{"compound": "Be2Al3As3I4", "space_group": "C2221", "method": "HSE06+D3", "energy of formation [eV per atom]": -0.55}
{"compound": "NbO2Br (niobium dioxide bromide)", "space_group": "Ama2, no. 40", "method": "HSE06", "calculated least direct gap [eV]": 2.88}
{"compound": "SnCuRh", "space_group": "P63/mmc, no. 194", "method": "r²SCAN", "net moment [μB per atom]": 0.00}
{"compound": "BeSi2O5", "space_group": "Ccc2, no. 37", "method": "r2SCAN, harmonic", "lowest optical phonon at Γ (negative if imaginary) by r2SCAN [cm⁻¹]": 122, "highest phonon at Γ without the LO shift by r2SCAN [cm⁻¹]": 1198, "lowest phonon among the waves that double the cell (negative if imaginary) by r2SCAN [cm⁻¹]": 73, "most imaginary phonon (negative, or 0 if there is none) by r2SCAN [cm⁻¹]": 0, "top of the phonon spectrum by r2SCAN [cm⁻¹]": 1281, "mean phonon frequency by r2SCAN [cm⁻¹]": 571}
{"compound": "Ni2ThTb2", "space_group": "C2/m, no. 12", "method": "r²SCAN", "volume [Å³ per atom]": 22.7}
{"compound": "Si: silicon with 1 C, 2 O and 2 H added, structure f8aeed", "method": "r²SCAN", "energy from the start [eV]": -8.85}
{"compound": "BN: monolayer hexagonal BN with 1 C, 1 N and 1 H added, structure efd0af", "method": "Our DFT code (PBEsol)", "energy from the start [eV]": 2.86}
{"compound": "zinc-doped GaSb with a dopant concentration of 10^20.05 cm⁻³, annealed at 400 °C after growth at 700 °C, an anion share of 0.55 and a hydrogen partial pressure of 10^−1 bar", "method": "Our DFT code (r2SCAN)", "log10 of the holes per cm³": 20.05, "acceptor level [eV]": 0.0106, "log10 of the compensating charge per cm³": 13.95, "log10 of the solubility per cm³": 20.74, "supersaturation [eV]": -0.498}
{"compound": "Os3Mg8SiH18", "space_group": "Cmmm, no. 65", "system": "lithium substituting for magnesium (Li_Mg)", "method": "the study of a defect (r2SCAN, against HSE06's band edges, with one trapped carrier's self-interaction removed)", "defect's formation energy in mid-gap, under the growth that favours it [eV]": 0.40}
{"compound": "RuLaSb", "space_group": "P4/nmm, no. 129", "method": "r²SCAN", "density [g/cm³]": 8.10, "cohesive energy [eV/atom]": 5.05, "states at Fermi level [per eV per atom]": 0.39}
{"compound": "SrZnO2", "space_group": "Pnma", "method": "the study of doping limits (r2SCAN, against HSE06's band edges)", "p-type doping limit above the valence-band top [eV]": 0.32, "n-type doping limit below the conduction-band bottom [eV]": 0.14}
{"compound": "Fe2NiAs2Te4", "space_group": "P21/c, no. 14", "method": "r2SCAN+rVV10", "largest atomic moment [μB]": 0.74, "magnetisation [T]": 0.00, "lead of parallel spins over the best other order [meV per magnetic atom]": -50}
{"compound": "AlN: AlN with 2 Ge added, and 2 Al and 1 N removed, in charge state +1, structure 05bc81", "method": "Our DFT code (PBEsol)", "energy from the start [eV]": -1.16}
{"compound": "GaAcGe", "space_group": "P6/mmm, no. 191", "system": "(20-23) surface plane", "method": "r²SCAN", "surface energy [J/m²]": 0.88}
{"compound": "Ni2Y5Si7", "space_group": "Amm2, no. 38", "method": "r²SCAN", "net moment [μB per atom]": 0.00}
{"compound": "RbSiHSe", "space_group": "P21/m, no. 11", "method": "HSE06", "calculated least direct gap [eV]": 1.48}
{"compound": "ThCaF6", "space_group": "P-6m2, no. 187", "method": "r²SCAN", "volume [Å³ per atom]": 12.9}
{"compound": "Pt4BaK", "space_group": "F-43m, no. 216", "method": "PBE", "energy of formation [eV per atom]": -0.54}
{"compound": "LaSrAsSe", "space_group": "P4/mmm, no. 123", "method": "r2SCAN+rVV10", "net moment [μB per atom]": 0.00}
{"compound": "ScCuK2Cl6", "space_group": "R3, no. 146", "method": "rev-vdW-DF2", "density [g/cm³]": 2.42}
{"compound": "HgPt2", "space_group": "Fd-3m, no. 227", "system": "(111) surface plane", "method": "PBE", "surface energy [J/m²]": 0.57}
{"compound": "BeMgSe2", "space_group": "I-42d, no. 122", "method": "r2SCAN+rVV10", "calculated band gap [eV]": 3.17}
{"compound": "Bi2SrO6", "space_group": "P-31m, no. 162", "system": "(10-11) surface plane", "method": "HSE06, with the vacuum from r2SCAN+rVV10", "ionisation energy by HSE06 [eV]": 8.46, "electron affinity by HSE06 [eV]": 5.65}
{"compound": "ZnTe incorporating 3% MgTe and 10^18.3 sodium atoms per cm³, grown at 800 °C with anion share 0.55 under a hydrogen pressure of 10^0 bar and subsequently heat-treated at 450 °C", "method": "VASP (PBEsol)", "log10 of the holes per cm³": 18.39, "log10 of the compensating charge per cm³": 17.07, "log10 of the solubility per cm³": 18.67, "supersaturation [eV]": -0.0900}
{"compound": "hexagonal NiMg2", "space_group": "P6222, no. 180", "method": "r²SCAN", "net moment [μB per atom]": 0.00}
{"compound": "Co2Si-type dinickel germanide", "method": "r²SCAN", "net moment [μB per atom]": 0.00}
{"compound": "NbCuK2Se4", "space_group": "Fddd, no. 70", "method": "HSE06", "calculated least direct gap [eV]": 2.22}
{"compound": "YAsTe", "space_group": "Cmcm", "method": "PBE", "volume [Å³ per atom]": 30.1}
{"compound": "otavite (cadmium carbonate)", "method": "r²SCAN", "volume [Å³ per atom]": 11.5, "lab value": "volume = 11.39 Å³/atom (diffraction)"}
{"compound": "YCuAs2", "space_group": "I4/mmm", "method": "r²SCAN", "calculated band gap [eV]": 0.00}
{"compound": "TbPtAl2", "space_group": "Cmcm", "method": "r²SCAN", "density [g/cm³]": 8.88, "energy above competing phases [meV/atom]": -20, "states at Fermi level [per eV per atom]": 0.34}
{"compound": "Al-doped 4H-SiC (10^17.7 cm⁻³) grown at 1200 °C with an anion share of 0.8", "method": "Our DFT code (r2SCAN)", "log10 of the holes per cm³": 17.24, "supersaturation [eV]": -0.901}